compound & space group & case & theory & result & measured \\
\hline
L12 Mn$_{3}$Ge & Pm$\bar{3}$m & (001) biaxial strain, ε = +2% & PET-OMat-S (machine-learned potential) & frequency of the lowest Γ-point optical mode (negative values denote imaginary frequencies) 184.9 cm⁻¹ & - \\
rhombohedral Bi$_{2}$Se$_{3}$ & - & -1.5% [0001] uniaxial strain & rVV10 & volume 29.7 Å^3/atom & unstrained Bi2Se3 (R-3m): volume = 28.38 Å³/atom (diffraction) \\
ordered Mg$_{0.25}$Zn$_{0.75}$S & Pm & - & r²SCAN+D3(BJ)-ATM & static dielectric constant ε$_{0}$ 7.8 & - \\
Cu$_{2}$HgSiSe$_{2}$Te$_{2}$ & C2 & - & HISS+SOC & calculated minimum direct band gap 1.167 eV; directional harmonic mean hole mass ⟨1/m$_{h}$*⟩⁻¹ 0.211 mₑ & - \\
HfSe$_{2}$Cl$_{2}$ & P$\bar{1}$ & - & optB88-vdW & electron band mass 1.02 mₑ & - \\
LiB & P6$_{3}$/mmc & - & r²SCAN+SOC & DOS within ~0.2 eV of E$_{F}$ 0.146 states/eV per atom & - \\
CaCuAs & P6$_{3}$/mmc & - & hybrid DFT (HSE06) & formation energy from the elements -0.94 eV per atom & - \\
ordered Sn$_{0.25}$Ge$_{0.75}$S$_{0.5}$Se$_{1.5}$ & Pm & - & optB88-vdW & DOS within ~0.4 eV of E$_{F}$ 0.398 states/eV per atom & - \\